Simulation summary

Pb4SSe2Te (P4/mmm), -0.5% biaxial strain in the (001) plane | PET-MAD-S 1.6 (machine-learned potential) (remark: without LO-TO splitting) | highest-frequency Γ mode without LO–TO splitting 182 cm⁻¹
Cs2Pb2I2Cl3Br (Amm2), +1.8% shear strain between [100] and [001] | SG4 (remark: without LO-TO splitting) | highest-frequency Γ mode without LO–TO splitting 215 cm⁻¹
Rb<sub>3</sub>LaBr<sub>6</sub> (R-3, no. 148) | GGA-PBEsol (remark: without LO-TO splitting) | highest-frequency Γ mode without LO–TO splitting 160 cm⁻¹
MoCo<sub>4</sub> (I4/m, no. 87) | MACE-MPA-0 (machine-learned potential) (remark: without LO-TO splitting) | highest-frequency Γ mode without LO–TO splitting 209 cm⁻¹
KCuO (Cmcm, no. 63) | r²SCAN (remark: without LO-TO splitting) | highest-frequency Γ mode without LO–TO splitting 628 cm⁻¹
L12 VRh<sub>3</sub>, -1.2% [001] uniaxial strain | r²SCAN (remark: without LO-TO splitting) | highest-frequency Γ mode without LO–TO splitting 237 cm⁻¹
ordered SrTi<sub>0.5</sub>Zr<sub>0.5</sub>O<sub>3</sub> (C2/m, no. 12) | HISS (remark: without LO-TO splitting) | highest-frequency Γ mode without LO–TO splitting 861 cm⁻¹
FrAu<sub>3</sub>S<sub>2</sub> (P-3m1, no. 164), at the lattice parameters of FrAg<sub>3</sub>S<sub>2</sub> | r²SCAN (remark: without LO-TO splitting) | highest-frequency Γ mode without LO–TO splitting 340 cm⁻¹
In<sub>4</sub>NP<sub>2</sub>As (Pm, no. 6) | PET-MAD-S 1.6 (machine-learned potential) (remark: without LO-TO splitting) | highest-frequency Γ mode without LO–TO splitting 478 cm⁻¹
Zr2PdSb3 (P-4m2), +3% biaxial strain in the (001) plane | HSE06 (remark: without LO-TO splitting) | highest-frequency Γ mode without LO–TO splitting 186 cm⁻¹
w-boron nitride | non-SCC DFTB (tight binding) (remark: without LO-TO splitting) | highest-frequency Γ mode without LO–TO splitting 962 cm⁻¹ [expt.: BN (hexagonal, AA' stacking, P63/mmc): highest zone-centre phonon = 1366 cm⁻¹ (Raman spectroscopy)]
CdI2-type stannic selenide, uniaxial strain ∥ [11-20]: +4.5%, transverse dimensions constant | r²SCAN+D3(BJ) (remark: without LO-TO splitting) | highest-frequency Γ mode without LO–TO splitting 241 cm⁻¹
LiSc<sub>2</sub>TaO<sub>6</sub> (R3, no. 146) | GGA-PBEsol (remark: without LO-TO splitting) | highest-frequency Γ mode without LO–TO splitting 734 cm⁻¹
Nb<sub>2</sub>Pt<sub>3</sub> (Immm, no. 71) | r²SCAN (remark: without LO-TO splitting) | highest-frequency Γ mode without LO–TO splitting 219 cm⁻¹
rubidium azide (P4/mmm, no. 123) | SevenNet-l3i5+D3(BJ) (machine-learned potential) (remark: without LO-TO splitting) | highest-frequency Γ mode without LO–TO splitting 2198 cm⁻¹ [expt.: RbN3 (I4/mcm): highest zone-centre phonon = 2008 cm⁻¹ (infrared)]
chalcopyrite CuBSe2 (I-42d), +1.5% biaxial strain in the (001) plane | r²SCAN+D3(BJ) (remark: without LO-TO splitting) | highest-frequency Γ mode without LO–TO splitting 582 cm⁻¹
delafossite silver indium oxide, -1% [11-20] uniaxial strain | r²SCAN (remark: without LO-TO splitting) | highest-frequency Γ mode without LO–TO splitting 612 cm⁻¹ [expt.: unstrained AgInO2 (3-layer polytype, R-3m): highest zone-centre phonon = 614 cm⁻¹ (powder, Raman)]
β-bismuth tetratitanate, -1% [010] uniaxial strain | GGA-PBEsol (remark: without LO-TO splitting) | highest-frequency Γ mode without LO–TO splitting 882 cm⁻¹
MgHgS2 (R-3m) | GGA-PBEsol (remark: without LO-TO splitting) | highest-frequency Γ mode without LO–TO splitting 382 cm⁻¹
SnMo<sub>3</sub>Se<sub>8</sub> (R-3, no. 148) | MACE-MPA-0 (machine-learned potential) (remark: without LO-TO splitting) | highest-frequency Γ mode without LO–TO splitting 195 cm⁻¹
ordered Mo<sub>0.5</sub>W<sub>0.5</sub>S<sub>3</sub> (P4/n, no. 85) | r²SCAN (remark: doubtful: it relaxed to a cell whose proportions differ from the given one's by over 8%; without LO-TO splitting) | highest-frequency Γ mode without LO–TO splitting 560 cm⁻¹
MgAcGeBr (R-3m, no. 166) | SevenNet-0+D3(BJ) (machine-learned potential) (remark: without LO-TO splitting) | highest-frequency Γ mode without LO–TO splitting 219 cm⁻¹
Na4Au2PSb (Amm2) | PET-OMat-S (machine-learned potential) (remark: without LO-TO splitting) | highest-frequency Γ mode without LO–TO splitting 308 cm⁻¹
delta-AuSn (P6<sub>3</sub>/mmc, no. 194) | GGA-PBEsol (remark: without LO-TO splitting) | highest-frequency Γ mode without LO–TO splitting 162 cm⁻¹
CsMg2Cd2As3 (P4mm) | r²SCAN (remark: without LO-TO splitting) | highest-frequency Γ mode without LO–TO splitting 301 cm⁻¹
LiScNiSi (F-43m, no. 216) | Hartree-Fock (remark: without LO-TO splitting) | highest-frequency Γ mode without LO–TO splitting 436 cm⁻¹
ordered Ga<sub>0.25</sub>Al<sub>0.75</sub>Sb<sub>0.25</sub>As<sub>0.75</sub> (R3m, no. 160) | GFN1-xTB (tight binding) (remark: without LO-TO splitting) | highest-frequency Γ mode without LO–TO splitting 350 cm⁻¹
HfNiCuIn (F-43m), -3% biaxial strain in the (001) plane, other dimensions held | r²SCAN (remark: without LO-TO splitting) | highest-frequency Γ mode without LO–TO splitting 209 cm⁻¹
beta-zirconium monosilicide, +1.2% [010] uniaxial strain | GGA-PBEsol (remark: without LO-TO splitting) | highest-frequency Γ mode without LO–TO splitting 404 cm⁻¹
Hg4SSeTe2 (P3m1) | GGA-PBEsol (remark: without LO-TO splitting) | highest-frequency Γ mode without LO–TO splitting 232 cm⁻¹
barium platinate (Cmcm, no. 63) | r²SCAN (remark: without LO-TO splitting) | highest-frequency Γ mode without LO–TO splitting 584 cm⁻¹
Ta7Mo (Cmmm), -2.4% biaxial strain in the (010) plane, other dimensions held | r²SCAN (remark: without LO-TO splitting) | highest-frequency Γ mode without LO–TO splitting 218 cm⁻¹